Simulation summary

Calculations on ScAgCd2 (space group Fm-3m, #225) (+0.8% biaxial strain in the (111) plane) with r2SCAN meta-GGA (remark: without LO-TO splitting) yield a highest phonon wavenumber at q = 0 (without LO–TO splitting) of 209 1/cm.

With r2SCAN meta-GGA, we obtain for HfZnBi (space group I4/mmm) (remark: without LO-TO splitting) a highest phonon wavenumber at q = 0 (without LO–TO splitting) of 173 1/cm.

With PBE0-1/3, we obtain for NiZrF6 (space group Fm-3m, #225) (+1.5% biaxial strain in the (001) plane) (remark: without LO-TO splitting) a highest phonon wavenumber at q = 0 (without LO–TO splitting) of 658 1/cm.

Calculations on NBrCl (space group P-1, #2) (+1.6% biaxial strain in the (100) plane) with r2SCAN+D3(BJ) (remark: without LO-TO splitting) yield a highest phonon wavenumber at q = 0 (without LO–TO splitting) of 2406 1/cm.

With r2SCAN meta-GGA, we obtain for LuNbO4 (lutetium niobate) (space group P2/c, #13) (remark: without LO-TO splitting) a highest phonon wavenumber at q = 0 (without LO–TO splitting) of 807 1/cm.

With SevenNet-l3i5 (machine-learned potential), we obtain for LaYCN2O2 (space group P3m1, #156) (remark: without LO-TO splitting) a highest phonon wavenumber at q = 0 (without LO–TO splitting) of 2170 1/cm.

With GGA-PBEsol, we obtain for CaYPt2 (space group P4/mmm, #123) (+1.5% uniaxial strain along [001]) (remark: without LO-TO splitting) a highest phonon wavenumber at q = 0 (without LO–TO splitting) of 230 1/cm.

With r2SCAN meta-GGA, we obtain for L12 PdCu3 (space group Pm-3m) (at 3 GPa) (remark: without LO-TO splitting) a highest phonon wavenumber at q = 0 (without LO–TO splitting) of 253 1/cm.

With GGA-PBEsol, we obtain for Nb3Mo (space group Cmcm, #63) (remark: without LO-TO splitting) a highest phonon wavenumber at q = 0 (without LO–TO splitting) of 248 1/cm.

Calculations on HfO2 (hafnium oxide) (space group P4_2/nmc, #137) (at 2.5 GPa) with PET-OMAD-S (machine-learned potential) (remark: without LO-TO splitting) yield a highest phonon wavenumber at q = 0 (without LO–TO splitting) of 661 1/cm. In the lab, HfO2 (P21/c) at ambient pressure shows a highest zone-centre phonon of 773 cm⁻¹ (Raman scattering).

Calculations on KHg2InSe4 (space group I222, #23) with HSE06 hybrid DFT (remark: without LO-TO splitting) yield a highest phonon wavenumber at q = 0 (without LO–TO splitting) of 245 1/cm.

With EAM (force field), we obtain for TiAgAl5 (space group P4/mmm, #123) (remark: without LO-TO splitting) a highest phonon wavenumber at q = 0 (without LO–TO splitting) of 289 1/cm.